Simulation summary

HSE06 predicts that a substitutional Zn impurity at the Ga site (Zn_{Ga}) (next to 1 In, 1 S and 2 Se) in a sheet of In3GaSe3S (1 in 4) has a lattice constant a of 3.952 Å, a lattice constant b of 13.67 Å, a height between the outermost atoms of 5.435 Å, a mean distance from the doped site to its 4 nearest neighbours of 2.541 Å and a change in area per atom of 1.036 %.
r2SCAN gives a substitutional Pb impurity at the Si site (Pb_{Si}) in Mn5Si3-type Y5Si3 (1 in 12) a lattice constant a of 8.502 Å, a lattice constant c of 6.423 Å, a mean distance from the doped site to its 11 nearest neighbours of 3.288 Å and a change in volume per atom of 1.534 %.
r2SCAN gives B substituting for Sn in alpha-PbO2-type SnO2 [Pbcn] (1 in 8) a lattice constant a of 4.599 Å, a lattice constant b of 5.826 Å, a lattice constant c of 5.183 Å, a mean distance from the doped site to its 6 nearest neighbours of 2.070 Å and a change in volume per atom of -2.606 %.
r2SCAN gives FeTi2Si2 [C2/m] a lattice constant a of 9.317 Å, a lattice constant b of 3.769 Å, a lattice constant c of 8.914 Å, a density of 4.988 g/cm³, a mean distance to the nearest neighbour of 2.361 Å and a β of the conventional cell of 117.9 °.
r2SCAN gives CaCuAs [P31m, no. 157] a lattice constant a of 6.828 Å and a lattice constant c of 4.191 Å.
r2SCAN gives a substitutional P impurity at the Te site (P_{Te}) in Li8N2Te [I41md, no. 109] (1 in 4) a lattice constant a of 7.099 Å, a lattice constant c of 10.09 Å, a mean distance from the doped site to its 12 nearest neighbours of 2.814 Å and a change in volume per atom of -2.834 %.
r2SCAN gives a substitutional Ag impurity at the Ga site (Ag_{Ga}) in rock-salt gallium nitride (1 in 16) a lattice constant a of 4.245 Å, a mean distance from the doped site to its 6 nearest neighbours of 2.231 Å and a change in volume per atom of 2.048 %.
HSE06 gives ScIn2N3 [Immm, no. 71] a lattice constant a of 3.252 Å, a lattice constant b of 4.626 Å, a lattice constant c of 9.667 Å, a density of 7.231 g/cm³, a mean distance to the nearest neighbour of 2.274 Å and a shortest distance between two atoms of 2.256 Å.
r2SCAN predicts that a substitutional Sc impurity at the Ca site (Sc_{Ca}) in Ca2Pt3CuGa4 [P-4m2, no. 115] (1 in 8) has a lattice constant a of 4.148 Å, a lattice constant c of 10.62 Å, a mean distance from the doped site to its 16 nearest neighbours of 3.246 Å and a change in volume per atom of -1.510 %.
HSE06 gives a substitutional Si impurity at the Te site (Si_{Te}) in NiAs-type magnesium telluride [P63/mmc, no. 194] (1 in 24) a lattice constant a of 4.172 Å, a lattice constant c of 6.883 Å, a mean distance from the doped site to its 6 nearest neighbours of 2.878 Å and a change in volume per atom of -0.560 %.
r²SCAN+D3(BJ) predicts that WTiMo2Se7S [P1, no. 1] (far pair) has a lattice constant a of 6.630 Å, a lattice constant b of 6.660 Å, a lattice constant c of 13.23 Å and a shortest distance between the two S atoms of 4.452 Å.
r2SCAN predicts that Al substituting for Sn (site 1 of 2) in NaLiSn2Br6 [R3] (1 in 6) has a lattice constant a of 7.473 Å, a lattice constant c of 20.43 Å, a mean distance from the doped site to its 6 nearest neighbours of 2.986 Å and a change in volume per atom of 1.430 %.
r2SCAN gives a substitutional Li impurity at the Au site (Li_{Au}) in Sc4AuGa3 [P4/mmm, no. 123] (1 in 4) a lattice constant a of 3.365 Å, a lattice constant c of 13.32 Å, a mean distance from the doped site to its 8 nearest neighbours of 2.937 Å and a change in volume per atom of -0.224 %.
r2SCAN predicts that a substitutional Ag impurity at the Zn site (Ag_{Zn}) in chalcopyrite zinc tin phosphide [I-42d, no. 122] (1 in 8) has a lattice constant a of 5.645 Å, a lattice constant c of 11.40 Å, a mean distance from the doped site to its 4 nearest neighbours of 2.454 Å and a change in volume per atom of 0.611 %.
PBEsol gives HgZn5S6 [P3m1, no. 156] a lattice constant a of 3.832 Å and a lattice constant c of 19.00 Å.
r2SCAN predicts that a substitutional Sb impurity at the Ge site (Sb_{Ge}) in Zr5Ge3 [P63/mcm, no. 193] (1 in 12) has a lattice constant a of 8.113 Å, a lattice constant c of 5.632 Å, a mean distance from the doped site to its 11 nearest neighbours of 3.022 Å and a change in volume per atom of 1.183 %.
r2SCAN gives a substitutional Ag impurity at the In site (Ag_{In}) in WIr2In [P4/mmm, no. 123] (1 in 8) a lattice constant a of 2.859 Å, a lattice constant c of 7.722 Å, a mean distance from the doped site to its 12 nearest neighbours of 2.860 Å and a change in volume per atom of -0.339 %.
r2SCAN predicts that Y3GeTe2 [P-3m1, no. 164] has a lattice constant a of 4.281 Å and a lattice constant c of 10.70 Å.
r²SCAN+D3(BJ) predicts that niobium disulfide [P-6m2, no. 187] has a lattice constant a of 3.333 Å and a lattice constant c of 24.06 Å. In experiments on NbS2 (P-6m2), a = 3.31 Å (film, 1 layer).
r2SCAN gives a substitutional As impurity at the Te site (As_{Te}) (site 2 of 3) in Zn3SeTe2 [Pmm2, no. 25] (1 in 8) a lattice constant a of 4.192 Å, a lattice constant b of 12.61 Å, a lattice constant c of 5.886 Å, a mean distance from the doped site to its 4 nearest neighbours of 2.411 Å and a change in volume per atom of -2.250 %.
PBEsol gives Fe3Co5Pd2 [P3m1, no. 156] a lattice constant a of 2.564 Å and a lattice constant c of 20.51 Å.
r2SCAN predicts that CsK2Br3 [P-3m1, no. 164] has a lattice constant a of 4.812 Å, a lattice constant c of 11.96 Å, a density of 3.120 g/cm³, a mean distance to the nearest neighbour of 3.378 Å and a mean distance from Cs to its 6 nearest neighbours of 3.603 Å.
r2SCAN predicts that a substitutional In impurity at the Tl site (In_{Tl}) in Cs2AgTlF6 [Fm-3m, no. 225] (1 in 4) has a lattice constant a of 9.132 Å, a mean distance from the doped site to its 6 nearest neighbours of 2.094 Å and a change in volume per atom of -0.740 %.
r2SCAN gives Mg2Cd2SeTe3 [R3m] a lattice constant a of 4.517 Å and a lattice constant c of 44.27 Å.